DFT results

When CdSn₂Te₂Se in C2, no. 5 is calculated with PET-OMat-S (machine-learned potential), the ΔH_f is -0.33 eV atom⁻¹. We ran DFT (PBEsol) on GaInAsSb in P3m1, no. 156 (under biaxial strain of -0.75% in the (112̄0) plane) and found that its elastic strain energy is 1.087 meV atom⁻¹ and its mean in-plane normal stress in the tension-positive convention is -0.816 GPa. We ran GW (G0W0@r2SCAN) on CaMg₂Al₂N₄ in Cm, no. 8 and found that its calculated smallest direct gap is 3.794 eV. When SrO₃ in Aea2, no. 41 is calculated with optB88-vdW, the hole eff. mass (directional harmonic avg.) is 2.170 m₀. We ran rSCAN on Al₂O₃ in P6₃/mmc, no. 194 (P = 8 GPa) and found that its volume per atom is 8.7 A^3/atom. Experiment gives Al2O3 (R-3c) at ambient pressure a volume of 8.47 Å³/atom (diffraction). When CdZn₄Se₄Te in Imm2, no. 44 (P = 0.5 GPa) is calculated with HSE06 hybrid DFT, the lowest zone-centre optic mode frequency (negative when imaginary) is 37.50 1/cm. We ran HSE06 hybrid DFT on Zn5InGe in P4/mmm (on the lattice of Au5InGe) (remark: doubtful) and found that its near-Fermi-level density of states (DOS, window half-width ≈ 0.2 eV) is 0.299 states/eV per atom. We ran SevenNet-l3i5 (machine-learned potential) on CdPtF₆ in R3̄, no. 148 and found that its volume per atom is 15.0 A^3/atom. In the lab, it shows a volume of 13.82 Å³/atom (diffraction). We ran DFT (PBEsol) on InGa₅B₂Sb₈ in R3m, no. 160 (-3% [112̄0] uniaxial strain, lateral dimensions fixed) and found that its lowest zone-centre optic mode frequency (negative when imaginary) is 21.74 1/cm. We ran AM05 on Pt₂NiCuAl₂ in R3m, no. 160 ([11̄00]–[112̄0] shear strain: +4.5%) and found that its near-Fermi-level density of states (DOS, window half-width ≈ 0.2 eV) is 0.535 states/eV per atom, its elastic strain energy is 1.247 meV atom⁻¹ and its stress in shear is 0.509 GPa. When TiPtCu₄ in F4̄3m, no. 216 is calculated with DFT (PBEsol), the VRH Poisson's ratio is 0.323, the polycrystalline longitudinal elastic wave velocity v_l is 5.194 km s⁻¹, the shear sound speed (polycrystalline) is 2.659 km s⁻¹ and the θ_D from elastic constants is 382.2 K. We ran rVV10 on LiYCl₄ in C2/m, no. 12 and found that its lowest zone-centre optic mode frequency (negative when imaginary) is 67.03 1/cm. We ran r2SCAN+D3(BJ) on BaMgB2O5 in C2 (+1% biaxial strain in the (100) plane) and found that its calculated smallest direct gap is 5.441 eV. We ran AM05 on Y₂FeZnC in P4/mmm, no. 123 (uniaxial [110] strain of +3.6%) and found that its volume per atom is 17.6 A^3/atom. We ran MACE-MPA-0 (machine-learned potential) on TiMo2Ir in F-43m (remark: without LO-TO splitting) and found that its ω_max(Γ) is 217 1/cm. We ran PET-OMat-S (machine-learned potential) on ScAsSe in I4/mmm, no. 139 and found that its bulk modulus B_0 is 78 GPa. We ran MACE-MPA-0 (machine-learned potential) on In₃AlNP₃ in Cm, no. 8 ([001]–[010] shear strain: +3.6%) and found that its elastic strain energy is 2.587 meV atom⁻¹ and its stress in shear is 1.101 GPa. We ran r2SCAN+rVV10 on Ti₃VNiZn in Imm2, no. 44 (remark: doubtful: the cell and its end members may not have kept one structure) and found that its mixing energy relative to Ti₄NiZn and V₄NiZn in the P4/mmm structure is 52.65 meV atom⁻¹. We ran DFT (PBEsol) on MgCd₄Hg₃S₈ in P3m1, no. 156 and found that its ΔH_f is -0.57 eV atom⁻¹. We ran r2SCAN meta-GGA on Mg₄AgAl in I422, no. 97 and found that its ρ is 3.116 g/cm^3, its mean nearest-neighbor separation is 2.815 Å and its average of the 10 shortest interatomic distances from the Ag site is 2.840 Å. When La2Mn2O3Te2 in I4/mmm (-0.8% biaxial strain in the (100) plane) is calculated with LDA+U, the magnetization M is 0.00 μ_B/atom. We ran PET-MAD-S 1.6 (machine-learned potential) on IrB2 in Pmmn and found that its ΔH_f is -0.12 eV atom⁻¹. When Lu₂MoO₆ in I4̄2m, no. 121 is calculated with PET-MAD-S 1.6 (machine-learned potential), the elastic constant C44 is 38.39 GPa, the VRH Poisson's ratio is 0.350, the polycrystalline longitudinal elastic wave velocity v_l is 5.110 km s⁻¹, the shear sound speed (polycrystalline) is 2.455 km s⁻¹ and the θ_D from elastic constants is 345.6 K. We ran DD-r2SCANH on YTi₂TaO₈ in I4̄m2, no. 119 and found that its calculated E_gap is 5.01 eV. We ran r2SCAN meta-GGA on Sr₃Ga₃Ge₂SbO₁₄ in P321, no. 150 (under biaxial strain of +1.5% in the (0001) plane) and found that its lowest zone-centre optic mode frequency (negative when imaginary) is 45.33 1/cm, its mean electronic dielectric constant ε_∞ is 3.235, its directionally averaged long-wavelength refractive index is 1.799 and its birefringence (n_e − n_o) is 0.012. When CoC₂N₂S₂ in C2/m, no. 12 (P = 1.5 GPa) is calculated with rVV10 (remark: doubtful), the volume per atom is 14.6 A^3/atom. Experiment gives CoC2N2S2 (C2/m) at ambient pressure a volume of 16.55 Å³/atom (2 K, diffraction). We ran DFT (PBEsol) on Ni₅Al₄Si in P4/mmm, no. 123 and found that its volume per atom is 11.5 A^3/atom. We ran DD-r2SCANH on CdBe₄S₄Se in I4̄m2, no. 119 and found that its calculated E_gap is 4.36 eV. We ran MS-B86bl on TiPtGe in P-6m2 and found that its volume per atom is 15.2 A^3/atom. We ran r2SCAN+SOC on Zr₃PdAu₅Al₃ in Imm2, no. 44 and found that its near-Fermi-level density of states (DOS, window half-width ≈ 0.4 eV) is 0.294 states/eV per atom. When Nb in Fddd (+0.75% biaxial strain in the (010) plane) is calculated with GFN1-xTB (tight binding) (remark: doubtful: it relaxed to a cell whose proportions differ from the given one's by over 8%), the elastic strain energy is 0.580 meV atom⁻¹ and the mean in-plane normal stress in the tension-positive convention is 0.533 GPa. When Sc₂O₂Se in P3̄m1, no. 164 (uniaxial [0001] strain of -3%) is calculated with r2SCAN meta-GGA, the lattice parameter a is 3.621 Å, the unit cell dimension c is 6.269 Å, the ρ is 4.686 g/cm^3, the mean nearest-neighbor separation is 2.226 Å, the minimum first-shell coordination distance d_min of O is 2.086 Å and the longest O–neighbour distance in the first coordination sphere is 2.147 Å.